Simulation summary

Compound  Space group  Case  Theory  Remark  Result  measured
scheelite-type HfSiO4  I41/a  -  r2SCAN+rVV10  -  volume 9.7 Å³ per atom  HfSiO4 (I41/amd): volume = 10.73 Å³/atom (diffraction)
GaAs:Zn (N_Zn = 10^20.7 cm⁻³, T_growth = 1000 °C, anion share = 0.8)  -  -  VASP (PBEsol with hybrid band edges)  -  log10 of the holes per cm³ 20.37; log10 of the compensating charge per cm³ 20.14; log10 of the solubility per cm³ 20.49; supersaturation 0.0563 eV  -
CaZrS3  R-3  -  r²SCAN  -  formation energy -2.03 eV per atom  -
sodium cuprate(III)  Cmcm  -  HSE06  -  calculated band gap 2.46 eV  -
Rh3Te  I4/mmm  -  r²SCAN  -  volume 19.3 Å³ per atom  -
cesium lithium oxide CsLiO  Cmce  -  optB86b-vdW  -  density 4.40 g/cm³; energy above competing phases 25 meV/atom  -
RbNbB2O6  Cm  -  HSE06  -  calculated band gap 5.74 eV  -
rock-salt VH  Fm-3m  (111) surface  r2SCAN+rVV10  -  surface energy 2.27 J/m²  -
potassium thorium silicide KTh2Si6  P6/mmm  -  GGA-PBE  -  volume 22.3 Å³ per atom  -
intermetallic BaRh2  Fd-3m  -  r²SCAN  -  density 9.37 g/cm³; energy above competing phases 23 meV/atom; cohesive energy 4.44 eV/atom; states at Fermi level 0.80 per eV per atom  -
protactinium tin boride Pa3SnB  Pm-3m  -  r2SCAN+rVV10  the magnetic order is undecided  net magnetic moment 0.14 μB per atom  -
thallium aluminum sulfide TlAlS2  C2/m  -  HSE06  -  calculated band gap 2.94 eV  -